{"formula": "Ta2Ni4Al5Ge", "sg": "I4/mmm, tetragonal", "xc": "SevenNet-0 (machine-learned potential)", "bulk modulus [GPa]": 193}
{"formula": "Nb2VC3", "sg": "P4/mmm, tetragonal", "xc": "DFT (PBEsol)", "bulk modulus [GPa]": 316}
{"formula": "V4Mo2N3", "sg": "C2, monoclinic", "xc": "PET-OMat-S (machine-learned potential)", "bulk modulus [GPa]": 270}
{"formula": "GaAl4PAs4", "sg": "Imm2, orthorhombic", "xc": "DFT-LDA", "bulk modulus [GPa]": 77}
{"formula": "CdZn2SeTe2", "sg": "I-4m2, tetragonal", "xc": "DFT (PBEsol)", "bulk modulus [GPa]": 51}
{"formula": "magnesium germanium nitride", "sg": "R3m, rhombohedral", "xc": "AM05", "bulk modulus [GPa]": 126}
{"formula": "Ge3Pb3C2", "sg": "R3m", "xc": "MACE-MPA-0 (machine-learned potential)", "bulk modulus [GPa]": 41}
{"formula": "Ga4PAs2Sb", "sg": "P-42m, tetragonal", "xc": "DFT (PBEsol)", "bulk modulus [GPa]": 67}
{"formula": "In4NP2As", "sg": "Pm, monoclinic", "xc": "GFN1-xTB (tight binding)", "bulk modulus [GPa]": 62}
{"formula": "silver lanthanum double tungstate", "sg": "I-4, tetragonal", "xc": "DFT (PBEsol)", "bulk modulus [GPa]": 81}
{"formula": "La4Co3IrGe4", "sg": "I-42m", "xc": "PET-OMat-S (machine-learned potential)", "bulk modulus [GPa]": 48}
{"formula": "Ca2CuNi2", "sg": "Immm", "xc": "DFT (PBEsol)", "bulk modulus [GPa]": 72}
{"formula": "K2TlBiI4Br2", "sg": "P1", "xc": "DFT (PBEsol)", "bulk modulus [GPa]": 13}
{"formula": "YScAu2Ge2", "sg": "P3m1, trigonal", "xc": "DFT (PBEsol)", "bulk modulus [GPa]": 109}
{"formula": "TiPdNiAl", "sg": "F-43m", "xc": "DFT (PBEsol)", "bulk modulus [GPa]": 176}
{"formula": "Pb3MgS3Se", "sg": "R3m, rhombohedral", "xc": "PET-MAD-S 1.6 (machine-learned potential)", "bulk modulus [GPa]": 58}
{"formula": "zirconium orthogermanate", "sg": "Cmmm, orthorhombic", "experiment": "ZrGeO4 (I41/a): bulk modulus = 238 GPa (high-pressure angle-dispersive powder X-ray diffraction)", "xc": "DFT (PBEsol)", "bulk modulus [GPa]": 218}
{"formula": "In6AlN7", "sg": "R3m, rhombohedral", "xc": "DFT (PBEsol)", "bulk modulus [GPa]": 142}
{"formula": "SrCa5S6", "sg": "C2/m, monoclinic", "xc": "PET-OMat-S (machine-learned potential)", "bulk modulus [GPa]": 54}
{"formula": "NaCl-type baria", "experiment": "bulk modulus = 68.5 GPa", "xc": "DFT (PBEsol)", "bulk modulus [GPa]": 78}
{"formula": "HfZrO2", "sg": "P321, trigonal", "xc": "DFT (PBEsol)", "bulk modulus [GPa]": 221}
{"formula": "Ti3VCN3", "sg": "Pmm2", "xc": "SevenNet-l3i5 (machine-learned potential)", "bulk modulus [GPa]": 276}
{"formula": "Au4CuSi", "sg": "P4/mmm, tetragonal", "xc": "PET-OMat-S (machine-learned potential)", "bulk modulus [GPa]": 105}
{"formula": "Mg2Sn2GeO8", "sg": "C2, monoclinic", "xc": "DFT (PBEsol)", "bulk modulus [GPa]": 131}